Q: What does HSE06 give for spinel magnesium thioaluminate?
A: The calculated band gap is 3.49 eV.
When MgAl2S4 (Pnma) is measured, the band gap is 4.33 eV (single crystal, 13 K, optical absorption).

Q: What does r2SCAN+rVV10 give for ordered PtSe0.25S0.75 (P-4m2, #115)?
A: The volume is 19.1 Å³/atom.